Simulation summary

According to PBEsol, BaMgTa$_{2}$O$_{6}$ (#225) has a net magnetic moment μ of 0.00 μ_B/atom.
According to r2SCAN, AlHS$_{2}$ (#9) (gap: HSE06, wavelength: 589, thickness: 500) has a computed E$_{P}$ at the smallest direct gap of 0.80 eV.
At the r2SCAN level, Th$_{3}$SnC (#63) shows an E$_{f}$ of -0.49 eV atom⁻¹.
According to r2SCAN, La4OsBr4 (C2/c) has an E$_{f}$ of -1.50 eV atom⁻¹.
According to at 0 K, r²SCAN, CsAu(OH)2 (P1) has a maximum r$_{ij}$^S of 4.15 pm/V, a max. n³r^S of 18.9 pm/V and a best-direction ratio of clamped n³r to the dielectric constant along the field of 3.55 pm/V.
According to r2SCAN, KClO3 (Pnma) has a net magnetic moment μ of 0.00 μ_B/atom.
According to PBEsol, NaYPd$_{2}$Sb$_{2}$ (#194) has a net magnetic moment μ of 0.00 μ_B/atom.
According to PBEsol, TlBa$_{2}$PbO$_{6}$ (#148) (wavelength: 633, thickness: 200) has a C* (CIE L*C*h) of 6, a solar absorptance of a flat surface of 72 %, a visible light transmission (VLT) at 200 nm film thickness of 2 %, a hyperbolic bandwidth of 0.00 eV and a reflectance contrast between polarisations at 633 nm of 2 points.
At the HSE06 level, BaSrBiTaO$_{6}$ (#7) shows a volume of 15.3 Å^3/atom.
According to PBEsol, LiTl (Pm-3m) has a logarithmic average phonon frequency ω$_{log}$ of 7.4 meV, an intrinsic London penetration depth of 29 nm, a ξ$_{0}$ (clean limit) of 487 nm, a Fermi-surface variation of the superconducting energy gap Δ of 19 % and an electron–phonon coupling constant times mean square phonon energy of 144 meV².
At the r2SCAN level, RhTaO$_{4}$ (#113) shows an electronic dielectric constant of 7.59.
According to r²SCAN, of the electrons alone, at long wavelengths, NaZnP (#194) has an index of refraction of 2.810 and a birefringence of 0.628.
At the r²SCAN+rVV10 level, indium(II) telluride (#216) shows a minimum plasma energy over polarizations of 3.20 eV, a solar absorptance of a flat surface of 69 %, a localised surface plasmon Q factor (−ε$_{1}$/ε$_{2}$) for 633 nm light of 0.00, a reflectivity at 633 nm of 23 %, a visible light transmission (VLT) at 10 nm film thickness of 63 % and a reflectance contrast between polarisations at 633 nm of 0 points.
At the r²SCAN+rVV10 level, CsSiPTe (C2/m) shows an E$_{f}$ of -0.54 eV atom⁻¹.
According to HSE06, LiZn3AsSe2 (Imm2) has a net magnetic moment μ of 0.00 μ_B/atom.
According to r2SCAN, TmZn$_{2}$ (#74) has an E$_{f}$ of -0.45 eV atom⁻¹.
According to r2SCAN, TlPd$_{2}$S$_{3}$ (#164) has a volume of 21.7 Å^3/atom.
According to phonons alone in PBEsol, at 300 K, NbMoN (#129) has an electron mean free path λ (300 K) of 13.3 nm.
At the r²SCAN+rVV10 level, CaSiBr (#187) shows an E$_{f}$ of -1.26 eV atom⁻¹.
According to r²SCAN+rVV10, Sb$_{2}$Si$_{2}$O$_{7}$ (#164) has a computed E$_{gap}$ of 3.78 eV.
According to r2SCAN, K$_{3}$Sb$_{2}$I$_{7}$Br$_{2}$ (#5) has an E$_{f}$ of -0.96 eV atom⁻¹.
At the scattering in proportion to the density of states in r²SCAN level, As$_{2}$Te$_{2}$S (#166) (temperature: 600, doping: 20) shows a Seebeck coefficient at 600 K and an electron concentration of 10²⁰ cm⁻³ with a scattering rate proportional to the density of states of -89 μV K⁻¹ and a Seebeck coefficient at 600 K and a hole concentration of 10²⁰ cm⁻³ (scattering rate proportional to the DOS) of 128 μV K⁻¹.
At the a calculation of effective masses (r²SCAN on HSE06's structure, without spin-orbit coupling) level, BePdS2 (P42/mmc) shows an energy separation between the VBM and the opposite-spin valence band edge of 0.00 eV.
At the DD-r²SCANH level, α-aluminum(III) oxide (#167) shows a computed E$_{gap}$ of 10.18 eV. When it is measured, the band gap is 9.0 eV.